Calculated properties

Task: estimate the PBE result for Ga2NP [P3m1] (+1.5% uniaxial strain along [11-20]).
Answer: strain energy per atom 1.433 meV per atom and uniaxial stress (+ tensile, − compressive) 2.045 GPa

Task: estimate the PBEsol result for ZrSi3O8 [C2].
Answer: average volume per atom 17.8 A^3/atom

Q: What does r2SCAN give for ScBi2MnO6 [R3]?
A: The magnetic moment is 0.40 μ_B/atom.

Task: estimate the PBEsol result for scandium nickel tin telluride (Sc2Ni2SnTe) [R3m] (at 9 GPa).
Answer: volume change -6.892 %

Task: estimate the PBEsol result for TiOF [R-3m] ((0001) biaxial strain, ε = +1%).
Answer: strain component in the direction normal to (0001) -1.414 %

Task: estimate the HSE06@PBE result for potassium tantalum niobium oxide (K2TaNbO6) [Pmm2].
Answer: theoretical VBM–CBM gap 3.69 eV
Experimentally, KTa0.5Nb0.5O3 (alloy) has a band gap of 3.6 eV.

Task: estimate the PBEsol result for intermetallic Mo4RuCo [R-3m] (at 1.5 GPa).
Answer: volume change -0.715 %

Task: estimate the PET-OMat-S (machine-learned potential) result for AlBAsSb [R3m].
Answer: lowest optical phonon frequency at Γ (imaginary shown as negative) 44.98 cm-1

Task: estimate the PET-OMAD-S (machine-learned potential) result for magnesium lead nitride (MgPbN2) [P3m1] (at 12 GPa).
Answer: average volume per atom 13.9 A^3/atom

Task: estimate the WC result for zirconium niobium nitride (Zr2NbN3) [Immm] (at the lattice parameters of Ti2NbN3).
Answer: theoretical VBM–CBM gap 0.00 eV

Task: estimate the PBEsol result for lanthanum lutetium oxide (LaLuO3) [P2_1/m].
Answer: calculated density 8.467 g/cm3, mean nearest-neighbour distance 2.238 Å, lattice constant a 5.798 Å, lattice constant b 3.729 Å, lattice constant c 6.566 Å and lattice angle β of the conventional cell 90.70 degrees

Task: estimate the PBEsol result for molybdenum germanide (MoGe) [P2_13] ((001) biaxial strain, ε = -1%).
Answer: average volume per atom 14.9 A^3/atom

Q: What does LDA give for PtPdSi2 [Pmn21] (-0.8% biaxial strain in the (001) plane)?
A: The lattice constant a is 3.499 Å, the lattice constant b is 5.497 Å, the lattice constant c is 6.005 Å, the calculated density is 10.28 g/cm3, the mean nearest-neighbour distance is 2.410 Å and the minimum first-shell distance around Pt is 2.417 Å.

Q: What does MACE-MPA-0 (machine-learned potential) give for intermetallic IrCu5 [R-3m]?
A: The elastic constant C11 is 266.4 GPa, the elastic constant C12 is 123.4 GPa, the elastic constant C13 is 20.29 GPa, the elastic constant C33 is 318.3 GPa and the elastic constant C44 is -32.97 GPa.

Q: What does PET-OMat-S (machine-learned potential) give for intermetallic Fe2Co2PtNi7 [Pmm2]?
A: The lowest optical phonon frequency at Γ (imaginary shown as negative) is 93.13 cm-1.

Q: What does PBEsol give for PtCo3Ge2Si2 [Pm] (-1% uniaxial strain along [001])?
A: The average volume per atom is 12.9 A^3/atom.

Q: What does PBE give for strontium calcium tin oxide (Sr7CaSn8O24) [Pm-3m]?
A: The formation energy from the elements is -2.16 eV atom⁻¹.

Task: estimate the revPBE result for Mo2RhNiAl4 [R-3m] (remark: doubtful: it includes the strain energy of another functional's geometry).
Answer: formation energy from the elements -0.28 eV atom⁻¹

Task: estimate the HSE06 result for Mg2GeZnO4 [P4mm] (on the lattice of Mg2CdZnO4) (remark: doubtful: the step to a band edge, which was taken from another method's bands, may not hold here).
Answer: theoretical VBM–CBM gap 0.45 eV

Q: What does r²SCAN+D3(BJ) give for cubic Rb2AgSbCl6?
A: The electron band mass is 0.36 m₀.

Q: What does PBE give for β-PbO2 (remark: without LO-TO splitting)?
A: The highest optical phonon frequency at Γ is 577 cm-1.
When PbO2 (P42/mnm) is measured, the highest zone-centre phonon is 653 cm⁻¹ (Raman).

Task: estimate the rSCAN result for V2SSe2 [P-3m1] (at 1 GPa).
Answer: largest local spin magnetic moment μ_spin 1.973 Bohr magnetons

Q: What does PBE+D3(BJ) give for tin telluride (SnTe) [R-3m]?
A: The formation energy from the elements is -0.25 eV atom⁻¹.
Experimentally, SnTe (Fm-3m) has a formation enthalpy of -61.3 kJ/mol (298 K).

Task: estimate the MACE-MPA-0 (machine-learned potential) result for pentlandite Co9S8 ((001) biaxial strain, ε = +0.75%).
Answer: strain energy per atom 1.095 meV per atom and average of the two in-plane principal stresses (tension taken as positive) 1.677 GPa